Calculated properties

At the PET-MAD-S 1.6+D3(BJ) (machine-learned potential) level, ordered Al0.125In0.125Ga0.75N in Cm shows a formation energy from the elements of -0.75 eV atom⁻¹.

At the r²SCAN+rVV10 level, As1 B6 P5 in Cm (remark: doubtful: it includes the strain energy of another functional's geometry) shows a formation energy from the elements of -0.43 eV atom⁻¹.

According to DFT-LDA, Bi4 I4 S3 Se1 in Pm has a formation energy from the elements of -0.60 eV atom⁻¹.

At the r²SCAN+rVV10 level, ordered In0.5Al0.5P in R3m (remark: doubtful: it includes the strain energy of another functional's geometry) shows a formation energy from the elements of -0.51 eV atom⁻¹.

At the DFT (PBEsol) level, Al3 Si1 Sn1 Y2 in Cm shows a formation energy from the elements of -0.51 eV atom⁻¹.

According to MACE-MPA-0 (machine-learned potential), La8Sn5Pb in I-4 has a formation energy from the elements of -0.76 eV atom⁻¹.

According to DFT (PBE), ordered Sn0.5Ge0.5Se0.5Te0.5 in R3m (remark: doubtful: it includes the strain energy of another functional's geometry) has a formation energy from the elements of -0.24 eV atom⁻¹.

According to MS2, Rb2CO3 (rubidium carbonate) in P63/mcm (remark: doubtful: it includes the strain energy of another functional's geometry) has a formation energy from the elements of -1.69 eV atom⁻¹. Experiment gives Rb2CO3 (P21/c) a formation enthalpy of -269.6 kcal/mol (298 K).

At the DFT (PBEsol) level, YTaO4 (yttrium tantalate) in I-4m2 (remark: doubtful: it includes the strain energy of another functional's geometry) shows a formation energy from the elements of -3.26 eV atom⁻¹. Measurements on YTaO4 (M' monoclinic, P2/c) find a formation enthalpy of -2067 kJ/mol (powder, 298 K, oxide melt solution calorimetry with literature oxide enthalpies).

According to DFT (PBE), C1 Ge3 in R3m has a formation energy from the elements of 0.56 eV atom⁻¹.

According to PBE+D3(BJ), ordered Sn0.5Ge0.5S1.75Se0.25 in P3m1 has a formation energy from the elements of -0.40 eV atom⁻¹.

According to PBE+D3(BJ), an ultrathin sheet of Mo1 Se1 Te1 in Pmma (1 layer) has a formation energy from the elements of -0.35 eV atom⁻¹.

At the r2SCAN meta-GGA level, Bi3 Cl3 Cs4 in Cm shows a formation energy from the elements of -1.20 eV atom⁻¹.

At the WC level, ordered In0.5Ga0.5S in Pmn21 (remark: doubtful: it includes the strain energy of another functional's geometry) shows a formation energy from the elements of -0.56 eV atom⁻¹.

At the optB88-vdW level, ordered Hf0.5Zr1.5CN in Cmmm shows a formation energy from the elements of -1.62 eV atom⁻¹.

According to PBE+D3(BJ), Sn4As3 in R-3m (remark: doubtful: it includes the strain energy of another functional's geometry) has a formation energy from the elements of -0.13 eV atom⁻¹.

At the DFT (PBEsol) level, MnCo in P-6m2 shows a formation energy from the elements of -0.03 eV atom⁻¹.

At the DFT (PBE) level, Ir1 O4 Pt1 in Cmmm shows a formation energy from the elements of -0.60 eV atom⁻¹.

At the DFT (PBE) level, HfSnSi2O8 in P1 shows a formation energy from the elements of -2.52 eV atom⁻¹.

According to r2SCAN meta-GGA, α-cristobalite silica in P41212 (remark: doubtful: it includes the strain energy of another functional's geometry) has a formation energy from the elements of -3.04 eV atom⁻¹. Measurements on it find a formation enthalpy of -216.9 kcal/mol, or -3.135 eV/atom (α-cristobalite, 298 K).

According to MACE-MPA-0 (machine-learned potential), Nb1 S4 W1 in Pm (remark: doubtful: it includes the strain energy of another functional's geometry) has a formation energy from the elements of -0.90 eV atom⁻¹.

At the r²SCAN+D3(BJ) level, Cd2Hg2SeTe3 in R3m (remark: doubtful: it includes the strain energy of another functional's geometry) shows a formation energy from the elements of -0.36 eV atom⁻¹.

According to SevenNet-0 (machine-learned potential), ordered Hf0.5Ti0.5O2 in P-421m has a formation energy from the elements of -3.30 eV atom⁻¹. Experimentally, HfTiO4 (orthorhombic alpha-PbO2 type, disordered, Pbcn) has a formation enthalpy of -2034 kJ/mol (powder, 298 K, oxide-melt solution calorimetry with tabulated oxide enthalpies).

According to DFT (PBE), L12 CuNi3 (remark: doubtful: it includes the strain energy of another functional's geometry) has a formation energy from the elements of 0.06 eV atom⁻¹.